SnZrSe4 [I-4]
functional: DFT (PBEsol)
shear modulus (Hill average): 6.21 GPa
Young's modulus (Hill average): 16.09 GPa
elastic constant C11: 17.60 GPa
elastic constant C12: 6.68 GPa
elastic constant C13: 14.14 GPa

TiCu2Ag2Te4 [I-42m, no. 121]
functional: PBE0
remark: without LO-TO splitting
highest zone-center phonon frequency: 278 cm⁻¹

ordered Cs0.5K0.5CdCl2Br [I4/mmm, no. 139]
functional: r2SCAN+D4
mean electron effective mass: 0.24 electron masses

ZnTi6As2 [P-62m, no. 189]
functional: r2SCAN+SOC
volume: 16.0 Å³ per atom

Cr2LaSi2C [P4/mmm, no. 123], -0.5% axial strain in the [001] direction
functional: HSE06 hybrid DFT
remark: without LO-TO splitting
highest zone-center phonon frequency: 499 cm⁻¹

orthorhombic gadolinium scandate, +3% axial strain in the [100] direction
functional: HSE06 hybrid DFT
volume: 12.6 Å³ per atom
expt.: unstrained GdScO3 (Pnma): volume 12.47 Å³/atom (diffraction)

ordered CdSe0.75S0.25 [Amm2, no. 38]
functional: DFT (PBEsol)
volume: 28.7 Å³ per atom

Sn2Si3C3 [Pm], +0.5% biaxial strain in the (100) plane
functional: PET-MAD-S 1.6 (machine-learned potential)
energy relative to the unstrained cell: 0.381 meV/atom
mean in-plane stress, positive in tension: 0.615 GPa

ordered Al0.25Ga0.75P0.5As0.25Sb0.25 [Pmm2, no. 25]
functional: r2SCAN meta-GGA
formation energy: -0.44 eV per atom

ordered HfTe0.25Se0.75 [I4mm, no. 107]
functional: rev-vdW-DF2
remark: doubtful: it includes the strain energy of another functional's geometry
formation energy: -0.99 eV per atom

PdCo4Pt [P2/m, no. 10]
functional: DFT (PBEsol)
volume: 12.2 Å³ per atom

Bi2CuSr2Li [P-6m2, no. 187]
functional: DFT (PBEsol)
lowest optical phonon at the zone centre (negative if imaginary): 54.04 cm⁻¹

Fe4LaSr3C4 [I4mm, no. 107]
functional: MACE-MPA-0 (machine-learned potential)
volume: 18.3 Å³ per atom

ZnCoHf [Cmcm, no. 63], -0.75% axial strain in the [100] direction
functional: r2SCAN meta-GGA
volume: 14.8 Å³ per atom

Ru2AlCu [R-3m]
functional: r2SCAN meta-GGA
volume: 13.3 Å³ per atom

Fe3Co2 [C2/m, no. 12], (001) biaxial strain, ε = +2.4%
functional: DFT-LDA
density of states within about 0.2 eV of the Fermi level: 0.945 states/eV per atom
spin polarisation near the Fermi level: -58.60 %
largest spin moment on one atom: 2.563 μB

WCaSrBaO6 [F-43m, no. 216], with the lattice vectors of BaSrCaSeO6
functional: DFT (PBEsol)
calculated band gap: 2.90 eV

HfAsP [P4/nmm, no. 129]
functional: DFT (PBEsol)
lowest optical phonon at the zone centre (negative if imaginary): 61.57 cm⁻¹

Co3Ni [Pm-3m]
functional: DFT-LDA
density of states within about 0.4 eV of the Fermi level: 1.208 states/eV per atom
spin polarisation near the Fermi level: -57.09 %
largest spin moment on one atom: 1.616 μB

CrN [P-6m2]
functional: r2SCAN meta-GGA
remark: without LO-TO splitting
highest zone-center phonon frequency: 596 cm⁻¹
expt.: CrN (Fm-3m): highest zone-centre phonon 403 cm⁻¹ (film, 300 K, far-infrared ellipsometry)

ordered In0.25Ga0.75P0.5As0.5 [P3m1, no. 156]
functional: r2SCAN+D4
volume: 22.6 Å³ per atom

W3Si4 [I4/mmm, no. 139]
functional: HSE06 hybrid DFT
remark: without LO-TO splitting
highest zone-center phonon frequency: 454 cm⁻¹

AlLaSe2 [P21, no. 4]
functional: r2SCAN+D3(BJ)
remark: doubtful: it includes the strain energy of another functional's geometry
formation energy: -1.53 eV per atom

Ca6SeTeS4 [C2]
functional: DFT (PBEsol)
mean electronic relative permittivity: 5.647
long-wavelength refractive index (mean over directions): 2.376

BiSnAg [F-43m, no. 216]
functional: HSE06 hybrid DFT
calculated band gap: 0.00 eV

HfNi4Cu [F-43m]
functional: TM
formation energy: -0.35 eV per atom

IrB3 [P-6m2, no. 187]
functional: DFT-LDA
volume: 8.3 Å³ per atom

PtZr2S2Se4 [P3m1, no. 156]
functional: r2SCAN+rVV10
lattice constant a: 3.708 Å
lattice constant c: 17.50 Å
density: 6.036 g/cm³
mean distance to the nearest neighbour: 2.579 Å

NbLaBa2O6 [R-3, no. 148]
functional: GAM
calculated smallest direct gap: 3.293 eV

V2HfB6 [P6/mmm, no. 191]
functional: optB86b-vdW
volume: 8.6 Å³ per atom

MoGe [Pm-3m], on the lattice of MoSi
functional: HSE06 hybrid DFT
density of states within about 0.2 eV of the Fermi level: 0.901 states/eV per atom

cubic germanium selenide
functional: r2SCAN meta-GGA
volume: 22.2 Å³ per atom
expt.: GeSe (Pnma): volume 22.91 Å³/atom (diffraction)